Calculated properties

## Ca1 Mn1 Te2 (space group C2/m), under uniaxial strain of -0.75% in the [010] direction
revPBE results
largest local magnetic moment (spin contribution): 4.542 Bohr magnetons

## Li5Cu2Ni5O12 (space group C2)
r2SCAN results
largest local magnetic moment (spin contribution): 1.520 Bohr magnetons

## CdCl2-type NiCl2 (space group R-3m), +2% biaxial strain in the (0001) plane, other dimensions held
LDA (VWN) results
largest local magnetic moment (spin contribution): 1.421 Bohr magnetons
observed: unstrained NiCl2 (CdCl2 type, R-3m): ordered moment 2.11 μB (for Ni)

## Cd3 Cu4 O7 (space group Imm2)
AM05+U results
largest local magnetic moment (spin contribution): 0.570 Bohr magnetons

## C2 Li1 O6 V1 (space group R-3)
r2SCAN results
largest local magnetic moment (spin contribution): 1.880 Bohr magnetons

## HgCo3OF6 (space group Cmc21)
PBE+U results
largest local magnetic moment (spin contribution): 2.770 Bohr magnetons

## Ca2FeAlO5 (space group Ima2)
r2SCAN results
largest local magnetic moment (spin contribution): 4.000 Bohr magnetons

## B2 Co3 Hf1 (space group R-3m)
PBE results
largest local magnetic moment (spin contribution): 0.000 Bohr magnetons

## La2 Li1 Ni2 (space group P4/mbm)
PBE results
largest local magnetic moment (spin contribution): 0.000 Bohr magnetons

## C1 K4 Mo1 O6 (space group C2)
r2SCAN results
largest local magnetic moment (spin contribution): 0.874 Bohr magnetons

## cubic CuRh2O4, at p = 9 GPa
PBE results
largest local magnetic moment (spin contribution): 0.304 Bohr magnetons
observed: CuRh2O4 (I41/amd): ordered moment 0.56 μB (for Cu, reduced by quantum fluctuations, at 4 K, by neutron diffraction, on a powder)

## Mn3 O9 Pb1 Sn1 (space group Cc)
PBE+U results
largest local magnetic moment (spin contribution): 3.830 Bohr magnetons

## Co1 O6 Sb1 Sr2 (space group C2/m)
PBE+U results
largest local magnetic moment (spin contribution): 3.060 Bohr magnetons

## Cr2Co3O8 (space group Cmce)
PBE+U results
largest local magnetic moment (spin contribution): 2.560 Bohr magnetons

## Li3Cr3TiO8 (space group C2/m)
r2SCAN results
largest local magnetic moment (spin contribution): 2.850 Bohr magnetons

## F6 Li1 Mn1 Ni1 (space group C2/c)
PBE+U results
largest local magnetic moment (spin contribution): 3.870 Bohr magnetons